Computed values

With PBEsol, we obtain for In4Al3As4P3 (space group R3m) (at 3 GPa) a directional harmonic mean hole mass ⟨1/m$_h$*⟩⁻¹ of 0.173 mₑ. With r2SCAN, we obtain for rhombohedral Ga$_4$V$_8$BC$_3$ (space group R3m, No. 160) a lattice constant a of 5.822 Å, a cell parameter along the c axis of 19.46 Å, a mass density of 6.394 g/cm³, an average nearest-neighbor distance of 2.187 Å, a minimum distance from Ga to its nearest neighbors of 2.687 Å and a largest Ga–ligand distance in the first coordination shell of 3.230 Å. Calculations on AlBN2 (space group Pmm2) (at 6 GPa) with HSE06 yield a calculated direct band gap of 4.119 eV. Calculations on Co2TaSi2 (space group I4/mmm) (-2.4% biaxial strain in the (100) plane) with PBEsol yield a near-Fermi-level density of states (DOS, window half-width ≈ 0.2 eV) of 0.511 states/eV per atom, an energy relative to the unstrained structure of 18.85 meV per atom and an average in-plane normal stress (+ tensile, − compressive) of -10.31 GPa. With AM05, we obtain for tetragonal Al$_4$Ni$_2$RuMn (space group P4/mmm, No. 123) a total magnetic moment per atom of 0.27 μB per atom. With LDA, we obtain for tetragonal Ga$_5$InAg (space group P4/mmm, No. 123) a calculated electronic band gap of 0.00 eV. With HSE06, we obtain for rhombohedral VMgN$_2$ (space group R$\bar{3}$m, No. 166) (spins alternating (0001) planes) a total magnetic moment per atom of 0.00 μB per atom. Calculations on rhombohedral CoBa$_2$B$_2$O$_6$ (space group R$\bar{3}$m, No. 166) (+1.2% biaxial strain in the (0001) plane) with r2SCAN yield a V/N of 12.6 Å³/atom. With HLE17, we obtain for tetragonal VO$_2$ (space group I4$_1$/a, No. 88) (on the lattice of NbO2) a total magnetic moment per atom of 0.33 μB per atom. With PBEsol, we obtain for B-V2O5 (space group C2/c) (remark: doubtful) an electron effective mass m* of 1.21 mₑ. With HSE12, we obtain for tetragonal Ga$_5$Fe (space group I4/mcm, No. 140) (remark: doubtful) a V/N of 17.1 Å³/atom. Calculations on 2H-CuAlO2 (space group P63/mmc) (+2.4% uniaxial strain along [11-20]) with vdW-DF-C09 yield a V/N of 10.1 Å³/atom. Experiment gives unstrained CuAlO2 (P63/mmc) a volume of 9.99 Å³/atom (diffraction).